DFT results

- orthorhombic Mn₂SnO₄ (space group Cmmm): a test of r²SCAN+U's magnetic order (no splitting calculated) average altermagnetic spin splitting (HSE06) 0.000 eV
- tetragonal Ho₅O₅Br₃Cl₂ (space group P4/nmm): DFT-HSE06 (remark: 4f levels left out) calculated direct band gap 5.66 eV
- BaZnO2 (space group I-42d): HSEsol net spin moment 0.00 Bohr magnetons per atom
- tetragonal Sr₂GaTaO₆ (space group I4/m): DFT-r2SCAN mean atomic volume 12.3 Å³ per atom; vs expt.: volume 12.27 Å³/atom (298 K, diffraction)